RbAuAl₂Te₄ (P1, #1) by HSE06 hybrid DFT → calculated direct gap E_g^dir 2.75 eV
TiSnO3 (R-3) by HSE06 hybrid DFT → calculated direct gap E_g^dir 3.06 eV, density 4.11 g/cm^3, energy relative to the most stable decomposition products 7 meV atom⁻¹
ZnBe₄Te₅ (R3m, #160) by HSE06 hybrid DFT → calculated direct gap E_g^dir 3.33 eV
LiMoO₂ (C2/m, #12) by r2SCAN+U → calculated direct gap E_g^dir 3.54 eV
Ga₃VO₇ (R3m, #160) by HSE06 hybrid DFT → calculated direct gap E_g^dir 5.02 eV, calculated band gap including spin-orbit coupling 4.99 eV
LaNdAl2O6 (R32) by HSE06 hybrid DFT (remark: 4f levels left out) → calculated direct gap E_g^dir 5.69 eV, calculated band gap including spin-orbit coupling 5.64 eV
K2Hf3O6(O2) (P21/m) by r2SCAN0 → calculated direct gap E_g^dir 5.21 eV, density 5.56 g/cm^3
ZnCoS2 (P-4m2) by HSE06 hybrid DFT → calculated direct gap E_g^dir 3.14 eV
CuFeSeS (Pmm2, #25) by HSE06 hybrid DFT → calculated direct gap E_g^dir 1.36 eV
K₃BaCoHf₄O₁₂ (P3m1, #156) by HSE06 hybrid DFT → calculated direct gap E_g^dir 3.24 eV, calculated band gap including spin-orbit coupling 3.23 eV
LiZnAlP₂ (I2₁2₁2₁, #24) by r2SCANh → calculated direct gap E_g^dir 2.13 eV, density 3.06 g/cm^3, energy relative to the most stable decomposition products 46 meV atom⁻¹
zinc-blende Sn₀.₅Si₀.₅ by r2SCAN+rVV10 → calculated direct gap E_g^dir 1.08 eV
Tl₆Ti₂O₆S (P2₁/m, #11) by r2SCAN+rVV10 → calculated direct gap E_g^dir 1.88 eV
LiZrPdIn (F4̄3m, #216) by HSE06 hybrid DFT → calculated direct gap E_g^dir 1.42 eV
GaAlSiO₄ (R3c, #161) by HSE06 hybrid DFT → calculated direct gap E_g^dir 4.51 eV
CaSn₂O₅ (Cmcm, #63) by HSE06 hybrid DFT → calculated direct gap E_g^dir 3.36 eV, density 5.23 g/cm^3, energy relative to the most stable decomposition products 80 meV atom⁻¹
CdGeAs2 (Pna21) by HSE06 hybrid DFT → calculated direct gap E_g^dir 0.66 eV; vs experiment: CdGeAs2 (chalcopyrite, I-42d): band gap = 0.53 eV (298 K)
CuMgHg₂GaTe₅ (C222₁, #20) by HSE06 hybrid DFT → calculated direct gap E_g^dir 1.06 eV
rutile tin(IV) oxide (P4₂/mnm, #136) by HSE06 hybrid DFT → calculated direct gap E_g^dir 2.84 eV, calculated band gap including spin-orbit coupling 2.85 eV; vs experiment: band gap = 3.6 eV (bulk)
ordered Cd₀.₃₇₅Zn₀.₆₂₅Br₂ (P2₁/m, #11) by HSE06 hybrid DFT → calculated direct gap E_g^dir 4.17 eV
stibiotantalite (TaSbO₄) by HSE06 hybrid DFT → calculated direct gap E_g^dir 4.16 eV; vs experiment: band gap = 3.7 eV (powder, diffuse reflectance)
Ba₃Nb₅O₁₄N (Pc, #7) by r2SCANh → calculated direct gap E_g^dir 2.22 eV, calculated band gap including spin-orbit coupling 2.20 eV, density 5.71 g/cm^3, energy relative to the most stable decomposition products 35 meV atom⁻¹
monoclinic barium bismuth oxide (C2/m, #12) by HSEsol → calculated direct gap E_g^dir 2.06 eV, density 8.19 g/cm^3, energy relative to the most stable decomposition products -22 meV atom⁻¹; vs experiment: BaBiO3 (orthorhombic): density = 7.88 g/cm³
LiAgCdSnSe4 (I-4) by HSE06 hybrid DFT → calculated direct gap E_g^dir 1.51 eV
chalcopyrite MgSnP₂ by HSE06 hybrid DFT → calculated direct gap E_g^dir 2.15 eV
K₂B₂OS₄ (Pbcn, #60) by HSE06 hybrid DFT → calculated direct gap E_g^dir 3.95 eV, density 1.68 g/cm^3, energy relative to the most stable decomposition products 39 meV atom⁻¹
PbBi₂Te₄ (R3̄m, #166) by HSE06+D3 → calculated direct gap E_g^dir 0.88 eV, density 8.19 g/cm^3, energy relative to the most stable decomposition products 16 meV atom⁻¹; vs experiment: density = 7.93 g/cm³ (trigonal, X-ray density)
marcasite-type ruthenium diantimonide (Pnnm, #58) by HSE06 hybrid DFT → calculated direct gap E_g^dir 0.90 eV; vs experiment: smallest direct gap = 0.79 eV (orthorhombic marcasite-type, single crystal, along c, infrared reflectivity)
K₂HgGeTe₄ (I4̄2m, #121) by HSE06 hybrid DFT → calculated direct gap E_g^dir 1.19 eV
copper iron diselenide (P4̄2m, #111) by HSE06 hybrid DFT → calculated direct gap E_g^dir 1.60 eV
Rb5Na2Er3(IO3)F15 (P3m1) by HSE06 hybrid DFT (remark: 4f levels left out) → calculated direct gap E_g^dir 6.47 eV
BaAcScZrO6 (C2/m) by DFT-LDA → calculated direct gap E_g^dir 3.39 eV, calculated band gap including spin-orbit coupling 3.37 eV